Calculated properties

r2SCANh run on InAl3BAs5 (R3m, No. 160) finished: calculated band gap = 0.34 eV
PET-OMat-S (machine-learned potential) run on Co2NiPt2 (R3m, No. 160) finished: lowest zone-centre optic mode frequency (negative when imaginary) = 97.62 cm⁻¹
DFT-PBEsol run on BaLaP2O8 (P-3m1), on the lattice of BaScP2O8 finished: electronic DOS in a window of about ±0.4 eV centered on the Fermi energy = 0.703 states/eV per atom
DFT (LDA) run on CsNa2Cl3 (P-3m1) finished: lowest zone-centre optic mode frequency (negative when imaginary) = 67.70 cm⁻¹
optB88-vdW run on C54 TiGe2 (Fddd) finished: atomic volume = 16.2 Å³/atom [measured: volume 15.97 Å³/atom (diffraction)]
DFT-PBEsol run on RbVN2 (Fd-3m, No. 227) (remark: without LO-TO splitting) finished: top zone-centre optical mode = 1072 cm⁻¹
DFT-HSE06 run on ordered CdSnP0.5Sb1.5 (C2, No. 5), -2.4% biaxial strain in the (001) plane finished: calculated direct gap Eg,dir = 0.302 eV
DFT-r2SCAN run on Fe4As3PSe4 (P-1, No. 2), P-1 order with 40% unlike pairs finished: atomic volume = 15.4 Å³/atom
DFT-r2SCAN run on Co3AlCu2 (Amm2, No. 38) finished: net spin moment = 0.85 Bohr magnetons per atom
DFT-PBEsol run on Co2NiAg3 (P3m1, No. 156), -1% biaxial strain in the (0001) plane finished: net spin moment = 0.67 Bohr magnetons per atom
DFT-PBEsol run on PtCu (C2), -1.2% biaxial strain in the (100) plane finished: atomic volume = 13.2 Å³/atom
MACE-MPA-0 (machine-learned potential) run on WPd2Pt (I4/mmm, No. 139) finished: incompressibility = 247 GPa
DFT-r2SCAN run on FeIr4Cd3 (P4/mmm, No. 123) finished: elastic constant C13 = 176.8 GPa, elastic constant C33 = 226.4 GPa, elastic constant C44 = 111.4 GPa, largest on-site spin moment = 3.481 μB, Poisson's ratio νH in the Hill approximation = 0.351, polycrystalline P-wave velocity = 4.282 km s⁻¹
TPSS run on Sr3Mo2Se7 (I4/mmm, No. 139) (remark: doubtful: it includes the strain energy of another functional's geometry) finished: ΔHf = -1.01 eV per atom
SevenNet-0 (machine-learned potential) run on Ni2BrCl3 (P1), P1 order with 36% unlike pairs (remark: doubtful: it includes the strain energy of another functional's geometry) finished: ΔHf = -0.45 eV per atom
DFT-HSE06 run on Ba2CoNbO6 (Fm-3m, No. 225) (remark: doubtful: two programs disagree under PBEsol) finished: calculated band gap = 3.29 eV
HSE06+D3 run on S (P2_1/c, No. 14), at 1.5 GPa finished: longest S–neighbour distance in the first coordination sphere = 2.051 Å, volume change = -14.52 %
DFT-PBEsol run on Sr2TiOsO6 (Fm-3m, No. 225) finished: calculated band gap = 0.00 eV
PET-MAD-S 1.6+D3(BJ) (machine-learned potential) run on Cs2NaGaBr6 (Fm-3m, No. 225) finished: atomic volume = 31.8 Å³/atom
DFT-r2SCAN run on In5N4P (R3m, No. 160), +2% uniaxial strain along [11-20] finished: average transverse strain = -0.650 %
SevenNet-0 (machine-learned potential) run on TiMnO4 (P21/c), -1% biaxial strain in the (001) plane finished: atomic volume = 10.1 Å³/atom
MS2 run on Y2C electride (R-3m, No. 166) finished: electronic DOS in a window of about ±0.2 eV centered on the Fermi energy = 0.788 states/eV per atom, avg. Fermi velocity vF = 2.035 10⁵ m/s
DFT-HSE06 run on TaNb2W4Ru (R-3m, No. 166) finished: ΔHf = -0.05 eV per atom
DFT-r2SCAN run on Ga2AlPSe3 (Cm, No. 8) finished: directionally averaged hole effective mass (harmonic mean) = 0.857 m_0